Simulation summary

With PBE+D3(BJ), we obtain for MoSSe3Ti (P3m1) (remark: doubtful) a DOS within ~0.2 eV of E_F of 0.261 states/eV per atom.
Calculations on wurtzite GaAs (P63mc) (+2% biaxial strain in the (10-10) plane) with MACE-MPA-0 (machine-learned potential) yield a strain-induced change in total energy of 7.056 meV/atom and an average in-plane stress (σ_xx + σ_yy)/2 (tensile > 0) of 2.300 GPa.
Calculations on high-temperature hexagonal Cl3CsCu with GGA-PBE yield a volume of 28 Å³/atom. In experiments on Cl3CsCu (P6122), the volume is 26.94 Å³/atom (diffraction).
Calculations on AsBrCaCd (P-6m2) with GGA-PBEsol yield a ρ of 4.267 g cm⁻³, a ⟨d_NN⟩ of 2.759 Å, a lattice parameter a of 4.779 Å, a c lattice constant of 6.048 Å and a mean Br-site bond distance (CN = 5) of 2.865 Å.
With PBE+SOC, we obtain for C2NbTa (P-3m1) a DOS within ~0.2 eV of E_F of 0.443 states/eV per atom and a mean Fermi velocity ⟨v_F⟩ of 4.307 10⁵ m/s.
With r²SCAN, we obtain for NiHg4 (Im-3m) (at 3 GPa) (remark: without LO-TO splitting) a highest phonon wavenumber at q = 0 (without LO–TO splitting) of 230 cm-1.
Calculations on a sheet of WMoSe3Te (+0.75% uniaxial strain in its plane, at right angles to a shortest lattice vector) with GGA-PBEsol (remark: doubtful) yield an ionization potential (IP) of 5.3 eV.
Calculations on MoS4W (P-6m2) with GW (G₀W₀@PBE) yield a theoretical energy gap of 1.3 eV. Experiment gives MoS4W (alloy, P63/mmc) a band gap of 1.4 eV (photoluminescence at ambient conditions).
Calculations on SSeSn2 (R-3m) ((11-20) biaxial strain, ε = -0.5%) with GGA-PBE yield a strain-induced change in total energy of 0.442 meV/atom and an average in-plane stress (σ_xx + σ_yy)/2 (tensile > 0) of -0.522 GPa.
Calculations on HfSe8Zr3 (R-3m) (pressure: 7.5 GPa) with rev-vdW-DF2 yield a theoretical energy gap of 0.0 eV.
Calculations on Ge7Si3 (R3m) ((10-10) biaxial strain, ε = +1.6%) with GFN1-xTB (tight binding) (remark: doubtful: the gap is so narrow that the bands may be crossed or inverted) yield a theoretical direct gap E_g,dir of 0.522 eV.
With GGA-PBEsol, we obtain for GaBi (P63/mmc) a DOS within ~0.2 eV of E_F of 0.561 states/eV per atom.
With GGA-PBEsol, we obtain for CdMgSc4Se8 (F-43m) an E_f of -1.5 eV atom⁻¹.
With PET-OMat-S (machine-learned potential), we obtain for La4MgOS6 (P6_3mc) (using the La4MnOS6 cell parameters) (remark: without LO-TO splitting) a highest phonon wavenumber at q = 0 (without LO–TO splitting) of 363 cm-1.
Calculations on FeMnNi6 (P4/mmm) ((001) biaxial strain, ε = +1%) with GGA-PBEsol yield a volume of 11 Å³/atom.
With GGA-PBEsol, we obtain for orthorhombic NiGe (Pnma) (-3.6% biaxial strain in the (001) plane) a volume of 13 Å³/atom. In experiments on unstrained NiGe (Pnma), the volume is 13.40 Å³/atom (diffraction).